Simulation summary

MACE-MPA-0 (machine-learned potential) run on BaMnSb₂ (I4/mmm, No. 139), under uniaxial strain of +0.75% in the [110] direction finished: volume = 30.9 Å³/atom; vs measured: unstrained BaMnSb2 (I4/mmm): volume = 31.22 Å³/atom (diffraction)
PET-OMat-S (machine-learned potential) run on δ-AuSn (P6₃/mmc, No. 194), biaxial ε_∥ = +1%, (101̄0) plane finished: volume = 24.0 Å³/atom; vs measured: unstrained AuSn (P63/mmc): volume = 22.35 Å³/atom (diffraction)
PET-OMat-S (machine-learned potential) run on BaAl₂SnO₆ (P4/mmm, No. 123) finished: volume = 11.1 Å³/atom
MACE-MPA-0 (machine-learned potential) run on CuTaS3 (Pnma) finished: volume = 20.6 Å³/atom; vs measured: volume = 19.80 Å³/atom (diffraction)
DFT-PBEsol run on ordered SrTi₀.₅Zr₀.₅O₃ (P4/mmm, No. 123), at 4.5 GPa finished: volume = 12.7 Å³/atom
DFT-PBE run on tetragonal SrC2 (I4/mmm) finished: volume = 19.3 Å³/atom; vs measured: volume = 19.09 Å³/atom (diffraction)
MACE-MPA-0 (machine-learned potential) run on Li₂PbZrSe₄ (Pmm2, No. 25), at 2 GPa finished: volume = 23.1 Å³/atom
SevenNet-0 (machine-learned potential) run on W₂MoN₃ (Imm2, No. 44) finished: volume = 10.4 Å³/atom
DFT-r2SCAN run on BiAlO₃ (I4/mcm, No. 140) finished: volume = 10.7 Å³/atom
DFT-r2SCAN run on Ga₃Al₄P₇ (R3m, No. 160), R3m ordered phase, 43% dissimilar pairs finished: volume = 20.4 Å³/atom
DFT-PBEsol run on AlBNSb (R3m) finished: volume = 14.4 Å³/atom
SevenNet-0 (machine-learned potential) run on cubic perovskite ScLaO3 (Pm-3m) finished: volume = 13.6 Å³/atom; vs measured: ScLaO3 (Pnma): volume = 13.31 Å³/atom (diffraction)
DFT (LDA) run on HfWO₄ (I4̄m2, No. 119) finished: volume = 12.0 Å³/atom
DFT-PBE run on rhombohedral Sb (R3̄m, No. 166), biaxial ε_∥ = +2%, (0001) plane finished: volume = 32.4 Å³/atom; vs measured: unstrained Sb (R-3m): volume = 30.21 Å³/atom (299 K, diffraction)
DFT-PBEsol run on ordered W₀.₅Mo₁.₅IrPt (Pmm2, No. 25), under uniaxial strain of +2.4% in the [010] direction finished: volume = 14.9 Å³/atom
vdW-DF-C09 run on stannite Cu₂HgSnSe₄ finished: volume = 24.6 Å³/atom; vs measured: volume = 24.25 Å³/atom (diffraction)
PBE+D3 run on Cd₃Be₃SSe₅ (P3m1, No. 156) finished: volume = 22.0 Å³/atom
DFT-r2SCAN run on LaZrNO₂ (Pmma, No. 51) finished: volume = 14.4 Å³/atom
rSCAN run on Ga2CS (P3m1) (remark: doubtful: the cell isn't fully relaxed) finished: volume = 16.0 Å³/atom
DFT-PBEsol run on NiCuIn₂ (P2/m, No. 10) finished: volume = 17.3 Å³/atom
PET-OMat-S (machine-learned potential) run on MnCoPd2 (Pmmm) finished: volume = 14.0 Å³/atom
DFT-PBEsol run on Ba₂Zr₂N₃F₃ (P4̄m2, No. 115) finished: volume = 15.6 Å³/atom
PET-MAD-S 1.6 (machine-learned potential) run on Sc₆InN₇ (R3̄m, No. 166), biaxial ε_∥ = +4.5%, (0001) plane finished: volume = 12.3 Å³/atom
DFT-PBE run on C15 ZrFe2 (Fd-3m) finished: volume = 14.5 Å³/atom; vs measured: volume = 14.83 Å³/atom (diffraction)